Computed values

Calculations on tetragonal ZnMg$_{4}$S$_{5}$ [I4/m, tetragonal] with EV93 yield a m$_{e}$* of 0.42 m_0.
With optB86b-vdW, we obtain for cubic Pd$_{3}$Hf [Pm$\bar{3}$m, cubic] a V/N of 15.7 Å³ per atom. Measurements on Pd3Hf (P63/mmc) find a volume of 15.57 Å³/atom (diffraction).
Calculations on cubic Rb$_{3}$PSe$_{4}$ [I$\bar{4}$3m, cubic] with r²SCAN yield a V/N of 35.0 Å³ per atom.
Calculations on CuF3 [P6322] (-3% biaxial strain in the (10-10) plane) with sX-LDA yield a calculated band-gap energy of 0.46 eV.
With HSE06, we obtain for tetragonal TiCu$_{2}$Ag$_{2}$Te$_{4}$ [I$\bar{4}$2m, tetragonal] a min. optical phonon freq. at Γ (imag. as negative) of 43.73 cm^-1.
With N12, we obtain for tetragonal Ag$_{2}$InAu [P4/mmm, tetragonal] (cell parameters taken from AuInSn$_{2}$) (remark: doubtful) a Fermi velocity averaged over the Fermi surface of 8.621 10⁵ m/s.
With MACE-MPA-0 (machine-learned potential), we obtain for Ru2CoAl4 [R-3m] an elastic constant C$_{44}$ of 46.40 GPa, a Poisson's ratio ν$_{H}$ in the Hill approximation of 0.322, an isotropic aggregate V$_{P}$ of 6.335 km s⁻¹, a shear sound speed (polycrystalline) of 3.246 km s⁻¹ and an elastic Debye temperature θ$_{D}$ of 445.1 K.
Calculations on rhombohedral Hf$_{3}$SeS$_{5}$ [R3, rhombohedral] with rVV10 yield a ΔE$_{f}$ of -1.63 eV atom⁻¹.